compound, symmetry, system, method, remark, result, measured
hexagonal titanium orthosilicate, "P-6m2, No. 187", -, LDA, -, ΔHf -3.15 eV atom⁻¹, -
fluorite-type PtGa2, -, -, PET-OMat-S (machine-learned potential), -, minimum optical phonon frequency ω_min at the Γ point (imaginary modes negative) 148.8 cm^-1, -
tetragonal bismuth oxysulfide, "I4/mmm, No. 139", in the Bi2O2Se lattice, PET-MAD-S 1.6 (machine-learned potential), -, minimum optical phonon frequency ω_min at the Γ point (imaginary modes negative) -75.55 cm^-1, -
trigonal ordered W0.5Mo0.5Al5, "P312, No. 149", "ε_[1-100] = -0.5%, uniaxial", PBE, -, lattice constant a 4.895 Å; lattice parameter c 8.892 Å; mass density 4.931 g/cc; ⟨dNN⟩ 2.753 Å; shortest Mo nearest-neighbour distance 2.750 Å; first-shell Mo bond distance (max.) 2.836 Å, -
trigonal ordered SnS1.5Se0.5, "P3m1, No. 156", at p = 0.5 GPa, PBE+D3(BJ), without LO-TO splitting, highest-frequency Γ mode without LO–TO splitting 336 cm^-1, -
BaSrZr2O6, Fm-3m, -, WC, -, V/N 14.3 Å3/atom, -
indium monosulfide, -, nanosheet, PET-OMat-S (machine-learned potential), -, minimum optical phonon frequency ω_min at the Γ point (imaginary modes negative) 35.76 cm^-1, -
rhombohedral Cr2AlNbTe6, "R3, No. 146", -, PBEsol, -, magnetic moment per atom 0.42 Bohr magnetons per atom, -
tetragonal barium titanate, "P4mm, No. 99", biaxially strained by -1.2% in the (001) plane, PBE, -, strain-induced change in total energy 2.611 meV per atom; average in-plane stress (tensile positive) -2.535 GPa, -
monoclinic ordered CdS0.25Se0.25Te0.5, "Pm, No. 6", biaxially strained by +3% in the (001) plane, Stillinger-Weber (force field), -, strain-induced change in total energy 15.06 meV per atom; average in-plane stress (tensile positive) 2.609 GPa, -
orthorhombic antimony selenide, "Pnma, No. 62", "ε_[010] = +1.5%, uniaxial", LDA, doubtful, conduction-band effective mass 0.15 m0, unstrained Sb2Se3 (Pnma): electron mass = 2.2 m_e
alpha-cristobalite silica, -, -, MACE-MPA-0+D3(BJ) (machine-learned potential), -, V/N 14.0 Å3/atom, volume = 14.27 Å³/atom (diffraction)
ReO3-type tungsten trioxide, -, -, LDA, doubtful, minimum optical phonon frequency ω_min at the Γ point (imaginary modes negative) -311.5 cm^-1, -
NbMo, Cmmm, -, MACE-MPA-0 (machine-learned potential), -, V/N 16.8 Å3/atom, -
hexagonal FeBC, "P-6m2, No. 187", -, MACE-MPA-0 (machine-learned potential), -, V/N 8.1 Å3/atom, -
trigonal CoAuAl3, "P3m1, No. 156", "ε_[0001] = -2%, uniaxial", MACE-MPA-0 (machine-learned potential), -, V/N 15.3 Å3/atom, -
In3AlGa2N6, P31m, "+3% uniaxial strain along [0001], other dimensions held", PBEsol, -, direction-averaged hole mass mh (harmonic mean) 0.167 m0; strain-induced change in total energy 11.41 meV per atom; applied uniaxial stress (σ > 0 for tension) 9.063 GPa, -
tetragonal ordered Ge0.2Si0.8C, "I-4, No. 82", -, HSE06@PBE, -, calculated E_gap 2.36 eV, -
tetragonal Sc2Se2Te, "I-4m2, No. 119", -, MS2, doubtful, conduction-band effective mass 0.20 m0, -
fluorite-type MgF2, Fm-3m, -, PBE0, -, calculated direct band gap 10.17 eV, MgF2 (P42/mnm): band gap = 12.2 eV
CsCl-type silver bromide, -, -, PET-OMAD-S (machine-learned potential), -, ΔHf -0.18 eV atom⁻¹, AgBr (Fm-3m): formation enthalpy = -100.37 kJ/mol (298 K)
trigonal Al3PAs2, "P3m1, No. 156", in the Ga3PAs2 lattice, HSEsol, -, calculated E_gap 1.96 eV, -
tetragonal Mn4AuZn3, "P4/mmm, No. 123", "ε_[100] = -0.5%, uniaxial", MACE-MPA-0 (machine-learned potential), -, strain-induced change in total energy -0.006 meV per atom; applied uniaxial stress (σ > 0 for tension) 0.031 GPa, -
monoclinic nickel phosphorus trisulfide, "C2/m, No. 12", biaxially strained by -0.5% in the (001) plane, r²SCAN+rVV10, -, magnetic moment per atom 0.00 Bohr magnetons per atom, -
Pb2SeTe, R-3m, -, vdW-DF-cx, -, V/N 31.5 Å3/atom, -
wurtzite indium nitride, "P6_3mc, No. 186", -, HSE06, -, calculated E_gap 0.38 eV, band gap = 0.7 eV (photoluminescence)
CdZnCl4, C2/m, +1.2% biaxial strain in the (100) plane, HSE06@PBE, -, calculated direct band gap 5.023 eV, -
tetragonal Ho12Mn2Pb3, "I4/mmm, No. 139", -, PBE, -, ΔHf -0.20 eV atom⁻¹, -
rhombohedral ordered Ga0.5Al0.5Sb, "R3m, No. 160", biaxially strained by -1% in the (0001) plane, PET-MAD-S 1.6 (machine-learned potential), -, V/N 28.8 Å3/atom, -
trigonal Li2CuClBr2, "P3m1, No. 156", -, HSE06, -, calculated direct band gap 3.615 eV, -
monoclinic TaMo5N6, "C2/m, No. 12", at p = 6 GPa, PBEsol, -, V/N 9.8 Å3/atom, -
Cd2SSe, P3m1, -, revTPSS, -, calculated direct band gap 0.913 eV, -